First-principles data

Experiment gives unstrained TiO2 (P42/mnm) a volume of 10.39 Å³/atom (diffraction).
Task: estimate the PET-MAD-S 1.6 (machine-learned potential) result for bronze-phase titanium(IV) oxide (+0.5% uniaxial strain along [010]).
Answer: atomic volume 11.9 Å3/atom